First-principles data

| compound | symmetry | system | lab value | functional | remark | result |
|---|---|---|---|---|---|---|
| VMoN₂ | P6̄m2 | +1.5% uniaxial strain along [11-20] | - | MACE-MPA-0 (machine-learned potential) | - | mean atomic volume 9.5 Å³ per atom |
| GaSb | - | -0.75% biaxial strain in the (110) plane | unstrained GaSb (zinc blende, F-43m): highest zone-centre phonon = 225.6 cm⁻¹ (Raman scattering) | DFT (PBEsol) | without LO-TO splitting | highest-frequency Γ mode without LO–TO splitting 219 1/cm |
| Al₂NP | R3m | -1.5% biaxial strain in the (0001) plane | - | revPBE | - | lowest zone-centre optic mode frequency (negative when imaginary) 150.5 1/cm |
| InGaAsSb | Pmm2 | +1.2% uniaxial strain along [100] | - | PET-OMAD-S (machine-learned potential) | - | mean atomic volume 28.5 Å³ per atom |
| Ti₂PN | P4/mmm | at 9 GPa | - | SCAN | - | theoretical E_gap 0.00 eV |
| In₅PAs₄ | R3m | - | - | PET-MAD-S 1.6 (machine-learned potential) | - | G_H 24.70 GPa; Hill-averaged Young's modulus 64.78 GPa; elastic stiffness c11 95.93 GPa; elastic stiffness c12 40.88 GPa; elastic stiffness c13 34.46 GPa; elastic stiffness c33 104.2 GPa |
| AlN | P6₃/mmc | - | - | DFT-LDA | - | lowest zone-centre optic mode frequency (negative when imaginary) -59.37 1/cm |
| CaMgCl4 | C2/m | +2% uniaxial strain along [010], other dimensions held | - | PET-OMAD-S+D3(BJ) (machine-learned potential) | - | lowest zone-centre optic mode frequency (negative when imaginary) 73.48 1/cm |
| SnGeS₂ | Pmn2₁ | +5.4% shear strain between [001] and [100] | - | rev-vdW-DF2 | - | ⟨d_NN⟩ 2.550 Å; shortest Sn–neighbor distance in the first coordination shell 2.650 Å; maximum distance from Sn to its first-shell neighbors 2.676 Å |
| MgCdTe2 | P3m1 | - | - | DFT-LDA | - | G_H 12.87 GPa; Hill-averaged Young's modulus 35.04 GPa; elastic stiffness c11 60.95 GPa; elastic stiffness c12 35.74 GPa; elastic stiffness c13 29.32 GPa |
| TiTe₂ | - | sheet | - | HSE03 | doubtful: this k-mesh is coarse for a metal | WF 4.82 eV |
| Pb2ZrTiO6 | P4mm | -1% biaxial strain in the (100) plane | - | DFT (PBEsol) | without LO-TO splitting | highest-frequency Γ mode without LO–TO splitting 775 1/cm |
| Zn2CdHgS4 | P-42m | - | - | DFT (PBE) | - | mean atomic volume 23.1 Å³ per atom |
| MnZnAl₄Te₈ | C2 | +1% biaxial strain in the (001) plane, other dimensions held | - | MACE-MPA-0 (machine-learned potential) | - | energy relative to the unstrained structure 1.524 meV per atom; mean biaxial stress (tension positive) 0.743 GPa |
| WO3 | Pm-3m | -1.5% uniaxial strain along [001] | unstrained WO3 (P21/c): electron mass = 0.9 m_e (298 K, approximate value) | DFT (PBEsol) | doubtful | CBM effective mass 0.23 m0 |
| Ti₂CN | R3̄m | -2% biaxial strain in the (0001) plane | - | DFT (PBE) | - | mean atomic volume 9.6 Å³ per atom |
| SrCaTi₂O₆ | I4̄2m | +1.6% biaxial strain in the (001) plane | - | DFT (PBEsol) | - | a 5.499 Å; lattice parameter c 7.735 Å; theoretical density 4.535 g cm⁻³; ⟨d_NN⟩ 2.067 Å; shortest O–neighbor distance in the first coordination shell 1.934 Å; maximum distance from O to its first-shell neighbors 1.974 Å |
| TaNbO₄ | Pmmm | -0.5% uniaxial strain along [010] | - | DFT (PBEsol) | - | density of electronic states g(E) within roughly 0.4 eV on either side of the Fermi level 0.435 states/eV per atom; energy relative to the unstrained structure 0.492 meV per atom; longitudinal stress in uniaxial tension (+) or compression (−) -2.326 GPa |
| Hf₃TiC₂N₂ | P4mm | - | - | SCAN | doubtful: it includes the strain energy of another functional's geometry | formation energy -1.55 eV/atom |
| Y₂AlN₃ | I4/mmm | - | - | LDA (VWN) | - | theoretical E_gap 0.36 eV |
| W₃Ta₅ | Cmm2 | - | - | r2SCAN meta-GGA | - | density of electronic states g(E) within roughly 0.2 eV on either side of the Fermi level 0.841 states/eV per atom |
| GeSi2 | P3m1 | - | - | DFT (PBEsol) | - | bulk elastic modulus 85 GPa |
| YCl₃ | P6₃/m | at 3 GPa | - | vdW-DF-C09 | - | theoretical E_gap 4.04 eV |
| RhNiAl₂ | P4/mmm | +2.4% uniaxial strain along [001] | - | DFT (PBEsol) | - | mean atomic volume 12.5 Å³ per atom |
| WMo₂S₆ | - | sheet, +0.8% biaxial strain in its plane | - | HSE06@PBE | - | theoretical direct gap E_g,dir 2.327 eV |
| MgZnSbI | P3m1 | - | - | DFT-LDA | - | formation energy -0.30 eV/atom |
| MgGaAlO4 | Imma | - | - | MACE-MPA-0+D3(BJ) (machine-learned potential) | - | mean atomic volume 10.0 Å³ per atom |
| NaLiAl₂O₄ | Pc | +1% biaxial strain in the (100) plane | - | DFT (PBE) | - | mean atomic volume 11.9 Å³ per atom |
| FeMnGe | P6₃/mmc | - | - | DFT (PBE) | doubtful: it includes the strain energy of another functional's geometry | formation energy -0.02 eV/atom |
| AgC12 | P6/mmm | - | - | vdW-DF-cx | doubtful: it relaxed to a cell whose proportions differ from the given one's by over 8% | lowest zone-centre optic mode frequency (negative when imaginary) -33.53 1/cm |
| MgCdZn4O6 | P2/m | +1.6% biaxial strain in the (001) plane, other dimensions held | - | DFT (PBE) | - | CBM effective mass 0.16 m0 |
| AuCu₂AsS₄ | P4̄2m | - | - | PET-OMat-S (machine-learned potential) | - | mean atomic volume 20.0 Å³ per atom |